Calculated properties

Task: estimate the r2SCAN result for CaMn2P2 in P2_1/m, #11.
Answer: density of states within about 0.2 eV of the Fermi level 0.461 states/eV per atom, spin polarisation near the Fermi level -13.40 % and largest spin moment on one atom 3.876 μB
As measured, CaMn2P2 (P-3m1) has an ordered moment of 4.2 μB (single crystal, for Mn, 6 K, single-crystal neutron diffraction).